* ordered Ge0.4Si0.6 (Imm2): MACE-MPA-0 (machine-learned potential) V/N 21.5 A^3/atom
* Ti2InC (P63/mmc), under 12 GPa pressure: PW91 V/N 14.1 A^3/atom
* TiPdAlAs (Pmn21): DFT (PBE) V/N 17.1 A^3/atom
* ordered Sn0.25Ge0.125Si0.625 (Cm), +1.6% uniaxial strain parallel to [001]: DFT (PBEsol) V/N 23.7 A^3/atom
* Mn3Co3Sn2 (P-4m2): DFT (PBEsol) V/N 13.3 A^3/atom
* CaCdMn2Bi4 (Pmm2): MACE-MPA-0 (machine-learned potential) V/N 27.4 A^3/atom
* ZrRuSi (P-62m), (11-20) biaxial strain, ε = +1%: DFT (r2SCAN) V/N 16.1 A^3/atom; vs experimental value: unstrained ZrRuSi (P-62m): volume 15.78 Å³/atom (diffraction)
* Cu2CdSnO4 (P-3m1), (0001) biaxial strain, ε = +1.5%: DFT (r2SCAN) V/N 14.7 A^3/atom
* Mg5Zn2Se7 (Immm): SevenNet-l3i5 (machine-learned potential) V/N 20.5 A^3/atom
* ordered PtSi0.75Ge0.25 (Pm), (001) biaxial strain, ε = -1.5%: DFT (PBE) V/N 15.5 A^3/atom
* PdAuBi8 (C222), -1.5% uniaxial strain parallel to [010]: PET-OMat-S (machine-learned potential) V/N 29.3 A^3/atom
* ordered Si0.5Sn0.5 (P3m1): DFT-LDA V/N 26.5 A^3/atom
* La2RuAlO6 (P4/mmm), under 4 GPa pressure: DFT-LDA V/N 10.9 A^3/atom
* AgIn (P4/mmm), (001) biaxial strain, ε = +1.2%: DFT (PBE) V/N 21.6 A^3/atom
* PtPdTe4 (C2/m): PET-MAD-S 1.6 (machine-learned potential) V/N 25.9 A^3/atom
* BiVO4 (P4/nbm), +1% biaxial strain in the (001) plane: MACE-MPA-0 (machine-learned potential) V/N 13.2 A^3/atom; vs experimental value: unstrained BiVO4 (Pbcn): volume 13.44 Å³/atom (diffraction)
* Cs3BrI2 (P4/mmm), (001) biaxial strain, ε = +1.5%: DFT (PBEsol) V/N 44.3 A^3/atom
* Pb2SnNbO6 (P4/mmm): DFT (PBE) V/N 14.4 A^3/atom
* Er3Ni6Al2 (Im-3m): DFT (PBE) V/N 15.8 A^3/atom
* PtHgO2 (P21/c), -1% uniaxial strain parallel to [010]: SevenNet-0 (machine-learned potential) (remark: doubtful: it relaxed to a cell whose proportions differ from the given one's by over 8%) V/N 15.5 A^3/atom
* bct Sn (I4/mmm): DFT (PBEsol) V/N 26.2 A^3/atom; vs experimental value: volume 29.51 Å³/atom (diffraction)
* InAl2As3 (P3m1): DFT (r2SCAN) V/N 24.6 A^3/atom
* W2MoO9 (Cmmm), +1% biaxial strain in the (010) plane: DFT (PBE) V/N 15.6 A^3/atom
* HfNbSi4 (F222): PET-OMAD-S (machine-learned potential) V/N 15.1 A^3/atom
* ordered ZnS0.5Se0.5 (R3m): DFT (PBE) V/N 21.7 A^3/atom
* cubic perovskite SrTiO3: DFT (PBE) V/N 12.2 A^3/atom; vs experimental value: volume 11.85 Å³/atom (diffraction)
* ordered Sn0.25Ge0.75O2 (C2/m), -1% uniaxial strain parallel to [001]: PET-OMat-S+D3(BJ) (machine-learned potential) V/N 10.2 A^3/atom
* Mg3H4O5 (P-3m1), -2% uniaxial strain parallel to [1-100]: rev-vdW-DF2 V/N 8.2 A^3/atom
* GaAl2As2Sb (P3m1): DFT (r2SCAN) V/N 25.0 A^3/atom
* tetradymite-type Sb2SeTe2, (0001) biaxial strain, ε = +1%: MACE-MPA-0+D3(BJ) (machine-learned potential) V/N 30.0 A^3/atom; vs experimental value: unstrained Sb2SeTe2 (R-3m): volume 30.32 Å³/atom (302 K, diffraction)
* cubic perovskite BaZrO3: MACE-MPA-0+D3(BJ) (machine-learned potential) V/N 15.2 A^3/atom; vs experimental value: volume 14.73 Å³/atom (diffraction)
* Y2Sc3In2N7 (R3m): PET-OMat-S+D3(BJ) (machine-learned potential) V/N 12.5 A^3/atom